Simulation summary

SiSe2 in Ibam, No. 72, (100) plane strained biaxially by +1.5% / PBE+D3(BJ) (remark: without LO-TO splitting) / highest-frequency Γ mode without LO–TO splitting: 487 1/cm; vs lab value: unstrained SiSe2 (bulk chain structure of edge-sharing tetrahedra, Ibam): highest zone-centre phonon 515 cm⁻¹ (Raman)
HfPtSe4 in P2/m, No. 10 / HSE03 (remark: doubtful) / calculated lowest direct band-gap energy E_dir: 1.028 eV